First-principles data

Task: estimate the r2SCAN+D3(BJ)-ATM result for ScAgCu2F8 (I-4, #82) (+2.4% biaxial strain in the (001) plane).
Answer: calculated band gap 0.55 eV

Q: What does hybrid DFT (HSE06) give for Al4B3P7 (Imm2, #44) (on the lattice of Al4B3As7)?
A: The calculated band gap is 1.79 eV.

Task: estimate the HSE06+D3 result for C14H24Sn2 (C2/m) (on the lattice of C14H24Ge2).
Answer: calculated band gap 5.57 eV

Task: estimate the MS2 result for La2Pt4InPb3 (P-4m2).
Answer: calculated band gap 0.00 eV

Q: What does GW (G0W0@HSE06) give for CdGeTeO6 (P312, #149)?
A: The calculated band gap is 4.87 eV.

Q: What does hybrid DFT (HSE06) give for CaCu2O3 (Pmmn, #59) (+3% uniaxial strain along [100], other dimensions held)?
A: The calculated band gap is 0.00 eV.

Task: estimate the revPBE0 result for tristrontium aluminate (I4/mmm, #139).
Answer: calculated band gap 4.41 eV
In the lab, Sr3Al2O6 (Pa-3) shows a band gap of 6.3 eV.

Q: What does hybrid DFT (HSE06) give for ordered Si0.125Ge0.875 (P-4m2, #115) (-1.5% uniaxial strain along [001])?
A: The calculated band gap is 0.69 eV.

Q: What does mBEEF give for MgHfPtZn (P42/mmc, #131) (+3.6% biaxial strain in the (001) plane, other dimensions held)?
A: The calculated band gap is 0.00 eV.

Task: estimate the hybrid DFT (HSE06) result for Nb16CuPt (Cmmm, #65) (+2.4% biaxial strain in the (010) plane).
Answer: calculated band gap 0.00 eV

Task: estimate the revPBE0 result for YGaBr6 (Fm-3m).
Answer: calculated band gap 2.66 eV

Q: What does hybrid DFT (HSE06) give for Li2CaPbCl6 (R3) (-1.5% uniaxial strain along [0001])?
A: The calculated band gap is 5.21 eV.

Task: estimate the hybrid DFT (HSE06) result for Pb4SSe2Te (Imma, #74) (Imma order with 62% unlike pairs).
Answer: calculated band gap 0.56 eV

Task: estimate the GW (G0W0@r2SCAN) result for Zn3P2O8 (P-1) (-0.75% uniaxial strain along [010]).
Answer: calculated band gap 6.09 eV

Q: What does DFT (r2SCAN) give for Ti6Y2N (P-3m1, #164) (at 3 GPa)?
A: The calculated band gap is 0.00 eV.

Task: estimate the DFT (LDA) result for Pt2AlSi (P21/m, #11).
Answer: calculated band gap 0.00 eV

Q: What does hybrid DFT (HSE06) give for AlB2-type plutonium diboride (+1% uniaxial strain along [0001]) (remark: not the ground state)?
A: The calculated band gap is 0.00 eV.

Q: What does HSE12s give for wurtzite ZnTe (P63mc) (+2% uniaxial strain along [11-20])?
A: The calculated band gap is 2.24 eV.
As measured, ZnTe (P63mc) has a band gap of 2.3 eV (nanostructure, micro-photoluminescence of single nanowires at room temperature).

Q: What does hybrid DFT (HSE06) give for Ag2CoSnS4 (I-4, #82)?
A: The calculated band gap is 2.04 eV.

Task: estimate the HISS result for C4H5BrClN3 (P-1) (at 0.5 GPa).
Answer: calculated band gap 3.75 eV

Task: estimate the vdW-DF-C09 result for C12H20CoN2O12 (C2/m, #12) (at 0.5 GPa).
Answer: calculated band gap 0.27 eV

Task: estimate the DD-PBE0 result for Y4Li4Se3STe4 (Pm).
Answer: calculated band gap 2.68 eV

Task: estimate the r2SCAN-L result for strontium superoxide (P2/m, #10) (on the lattice of CaO4).
Answer: calculated band gap 0.00 eV

Task: estimate the HSE06+D3 result for C6H8N10O10 (P-1, #2).
Answer: calculated band gap 3.56 eV